Simulation summary

| Crystal | Space group | observed | Method | Remark | Result |
|---|---|---|---|---|---|
| calcite-type CdCO3 | - | formation enthalpy -754 kJ/mol (trigonal) | GGA-PBEsol | - | formation energy -1.4 eV/atom |
| TlCl | Pm-3m, cubic | C44 7.6 GPa (single crystal) | r²SCAN | - | elastic constant C33 47.2 GPa; elastic constant C44 9.5 GPa; elastic constant C66 9.5 GPa |
| double perovskite NbAlCa2O6 | - | - | revPBE | - | formation energy -2.8 eV/atom |
| Ag3VO4 | C2/c | - | r²SCAN | - | formation energy -1.2 eV/atom |
| ZrSiS | P4/nmm, tetragonal | highest zone-centre phonon 347 cm⁻¹ (tetragonal PbFCl-type, single crystal, 300 K, Raman spectroscopy) | B3LYP | without LO-TO splitting | highest zone-center phonon 336 cm-1 |
| Heusler MnRh2Ge | - | - | HSE | - | formation energy -0.8 eV/atom |
| spinel Sc2ZnS4 | - | a = 10.483 Å (spinel) | B3LYP | - | lattice constant a 10.631 Å |
| tetragonal BiOBr | - | - | r²SCAN | - | cohesive energy 3.39 eV per atom |
| EuCdGeSe4 | Ama2 | band gap 2.25 eV | PBE0 | - | calculated least direct gap 2.59 eV |
| α-InCl | P213 | a = 12.368 Å (cubic) | rVV10 | - | lattice constant a 12.375 Å |
| CuSiO3·H2O dioptase | - | a = 14.61, c = 7.8 Å (dioptase (phenacite type), 298 K, X-ray diffraction) | SCAN | - | lattice constant a 14.546 Å; lattice constant c 7.726 Å |
| SmCrO3 | Pnma | a = 5.488, b = 7.626, c = 5.354 Å (powder, X-ray diffraction, on the paper's own axes) | GGA-PBEsol | - | lattice constant a 5.498 Å; lattice constant b 7.575 Å; lattice constant c 5.290 Å |